First-principles data

At the DFT (r2SCAN) level, Ti₂Cu₃Al (space group #194) shows a largest atomic magnetic moment of 1.09 μ_B, a J_s of 0.43 T, a magnitude of the spin polarisation of the Fermi-level density of states of 4 % and an energy gain of the FM state over the most stable alternative spin configuration of 73 meV per magnetic atom.
At the r2SCAN+rVV10 level, TbH₂Br (space group #166) shows an E_form of -1.28 eV/atom.
At the DFT (r2SCAN) level, KPbNbTcO₆ (space group #129) shows a ρ_calc of 6.96 g cm⁻³, an energy relative to competing phases of -8 meV per atom and an energy of cohesion of 5.49 eV/atom.
According to r2SCAN+rVV10, CoF2 (space group Fm-3m) has a largest atomic magnetic moment of 2.66 μ_B, a J_s of 0.00 T and an energy gain of the FM state over the most stable alternative spin configuration of -16 meV per magnetic atom. Experimentally, CoF2 (P42/mnm) has an ordered moment of 2.57 μB (for Co, at a low temperature).
At the DFT (PBE) level, Gd₂SiS (space group #166) shows a largest atomic magnetic moment of 6.93 μ_B, a J_s of 0.00 T, a magnitude of the spin polarisation of the Fermi-level density of states of 0.0 % and an energy gain of the FM state over the most stable alternative spin configuration of -4 meV per magnetic atom.
At the DFT (PBE) level, ZrSnO₃ (space group #12) shows an E_form of -2.48 eV/atom.
At the DFT (r2SCAN) level, CeCrFeB₆ (space group #44) (without spin polarization) shows an E_form of -0.53 eV/atom.
According to hybrid DFT (HSE06), marcasite-type RuSb2 (space group Pnnm) has a calculated direct band gap of 0.90 eV. In experiments on it, the smallest direct gap is 0.79 eV (orthorhombic marcasite-type, single crystal, along c, infrared reflectivity).